First-principles data

| Formula | Space group | Functional | Superconducting temperature by anisotropic Eliashberg theory in r2SCAN [K] | observed |
|---|---|---|---|---|
| tetragonal V2TaC | #129 | anisotropic Eliashberg theory in r2SCAN | 8.2 | - |
| Ti6C5 | C2/m | anisotropic Eliashberg theory in r2SCAN | 0.0 | - |
| C14 Laves phase Ru2Tm | - | anisotropic Eliashberg theory in r2SCAN | 8.7 | - |
| monoclinic CaBa2Ge2N2 | #11 | anisotropic Eliashberg theory in r2SCAN | 0.0 | - |
| hexagonal BeLuGe | #187 | anisotropic Eliashberg theory in r2SCAN | 0.1 | - |
| Y2MoRu3 | P63/mmc | anisotropic Eliashberg theory in r2SCAN | 5.9 | - |
| monoclinic Y6N5F | #12 | anisotropic Eliashberg theory in r2SCAN | 0.0 | - |
| cubic ZnBa | #221 | anisotropic Eliashberg theory in r2SCAN | 1.2 | - |
| AlNb2C MAX phase | - | anisotropic Eliashberg theory in r2SCAN | 0.2 | superconducting temperature = 0.44 K (roughly) |
| monoclinic Sc6Sb5Se | #12 | anisotropic Eliashberg theory in r2SCAN | 0.0 | - |
| Zr4Zn2O | P4/mmm | anisotropic Eliashberg theory in r2SCAN | 0.7 | - |
| CaNbO3 | Pnma | anisotropic Eliashberg theory in r2SCAN | 0.2 | - |
| Nb4SnC2 | Cmcm | anisotropic Eliashberg theory in r2SCAN | 7.1 | - |
| tetragonal ordered Hf0.5Zr2.5Zn2 | #123 | anisotropic Eliashberg theory in r2SCAN | 3.8 | - |
| monoclinic V2Ti2C3 | #12 | anisotropic Eliashberg theory in r2SCAN | 0.0 | - |
| MgTi4N5 | I4/m | anisotropic Eliashberg theory in r2SCAN | 2.7 | - |
| tetragonal SnNi2Er2 | #127 | anisotropic Eliashberg theory in r2SCAN | 0.2 | - |
| orthorhombic Sn5Ba3 | #63 | anisotropic Eliashberg theory in r2SCAN | 0.7 | - |
| orthorhombic NiMo3B3 | #63 | anisotropic Eliashberg theory in r2SCAN | 0.2 | - |
| orthorhombic Hg5Tm | #65 | anisotropic Eliashberg theory in r2SCAN | 2.5 | - |
| BaSn3 | P63/mmc | anisotropic Eliashberg theory in r2SCAN | 2.8 | - |
| Cu6Zn2Ge | Cmcm | anisotropic Eliashberg theory in r2SCAN | 0.0 | - |
| LaPt3Si | P4mm | anisotropic Eliashberg theory in r2SCAN | 1.7 | superconducting temperature = 0.6 K |